Simulation summary

Task: estimate the PBEsol result for Ca2MoNiO6 in Fm-3m, No. 225.
Answer: cell volume per atom 11 A^3/atom

Task: estimate the optB88-vdW result for titanium in Im-3m, No. 229.
Answer: cell volume per atom 17 A^3/atom
In the lab, it shows a volume of 17.68 Å³/atom (298 K, diffraction).

Task: estimate the rev-vdW-DF2 result for PbSiP2 in R3m.
Answer: formation enthalpy 0.1 eV atom⁻¹

Q: What does HSE06@PBE give for ZrOS in P213?
A: The calculated Eg is 3.8 eV.